Simulation summary

PbSeO3, sheet | HSEsol | calculated band gap: 4.88 eV
CoRhAl (P3m1), (11-20) surface, 6.7 Å film | AM05 | E_surf: 2.37 J/m²
Ga2LuScO6 (Cm) | WC | electron band mass: 0.34 m0
ordered In0.5Al0.5P (R3m), (11-20) surface, t_film = 9.9 Å | HSE06 | calculated min. direct gap: 2.025 eV; vs experimental value: In0.5Al0.5P (zincblende random alloy, F-43m): smallest direct gap 2.6 eV (film, low-temperature optical absorption)
K3AuGe4 (Pmmn) | r2SCAN | cell length a: 6.689 Å | cell length b: 11.89 Å | cell length c: 6.098 Å; vs experimental value: a = 6.655, b = 11.911, c = 6.081 Å (on the paper's own axes)
ordered TiGe0.5Si1.5 (C2), neutral Va(Si) (next to 2 Ge, 3 Si and 5 Ti), 36-atom supercell | r2SCAN | density of states N(E) averaged over approximately EF ± 0.4 eV: 0.415 states/eV per atom
ordered Ge0.25Sn0.25Si0.5O2 (P2/m) | GW (G₀W₀@PBE) | calculated band gap: 4.70 eV
half-Heusler TaFeSb (F-43m) | r2SCAN | cell length a: 5.916 Å | ρ_calc: 11.50 g/cm3 | average nearest-neighbour interatomic distance: 2.562 Å | minimum distance between any two atoms: 2.562 Å; vs experimental value: a = 5.938 Å (cubic half-Heusler, ceramic, powder XRD)
ordered CdS0.5Se0.5 (P3m1), As(S) (site 2 of 2), dopant: As, 25% | PBEsol | cell length a: 4.199 Å | cell length c: 14.04 Å | mean distance between the dopant and its 4 nearest neighbours: 2.642 Å | change in cell volume per atom: 1.189 %
fluorite-type nickel disilicide, (110) surface, t_film = 7.6 Å | PBE | density of states N(E) averaged over approximately EF ± 0.2 eV: 0.256 states/eV per atom
Ta2W3Ge2Si8 (Fmm2), Ga(Ge), dopant: Ga, 25% | PBEsol | density of states N(E) averaged over approximately EF ± 0.4 eV: 0.261 states/eV per atom
CoNiCu2Al6 (P3m1), neutral Va(Al) (next to 3 Cu and 3 Ni), 30-atom supercell | PBEsol | average outward relaxation of the first-neighbor shell around the defect: -0.070 Å | largest displacement of a host atom: 0.078 Å
Sc3In2GaN6 (P2/m) | PET-MAD-S 1.6 (machine-learned potential) | transverse sound velocity vt of the polycrystalline aggregate: 4.202 km/s | Debye temperature from elastic wave velocities: 618.2 K
Hg3Bi2S2Cl8 (C2/m) | r²SCAN+D3(BJ) | volume per atom: 26.7 Å3/atom; vs experimental value: volume 26.40 Å³/atom (293 K, diffraction)
Al2GaP2As (P3m1), (11-20) surface, t_film = 7.9 Å | r2SCAN | calculated min. direct gap: 1.775 eV
diantimony tritelluride (R-3m), isolated sheet, 1L | PBEsol+D3(BJ) | electron affinity (EA): 4.05 eV